formula & space group & case & method & calculated smallest valence-to-conduction band gap at the same k-point [eV] & experimental value \\
\hline
ordered GaTe0.5Se0.5 & R3m & two-dimensional crystal, 1 layer thick & LDA & 1.102 & GaTe0.5Se0.5 (alloy, monoclinic, C2/m): band gap 1.8 eV (nanostructure, photoluminescence) \\
ordered InP0.5As0.5 & R3m & (11-20) surface, 10.6 Å thick film & HSE06 & 1.527 & - \\
zincblende gallium arsenide & - & (110) surface, 14.3 Å thick film & GLLB-SC & 1.686 & bulk GaAs (zincblende, F-43m): band gap 1.42 eV (300 K, spectroscopic ellipsometry) \\
MoSeTe & Cm & sheet, 1 layer & HSE06 & 1.870 & - \\